Calculated properties

| formula | space group | experimental value | theory | calculated band gap [eV] |
|---|---|---|---|---|
| BaSr₃Ti₄O₁₂ | Im3̄m | Ba0.25Sr0.75TiO3 (alloy, Pm-3m): band gap = 3.4 eV (film, UV-vis spectrophotometry) | HSE06 | 3.33 |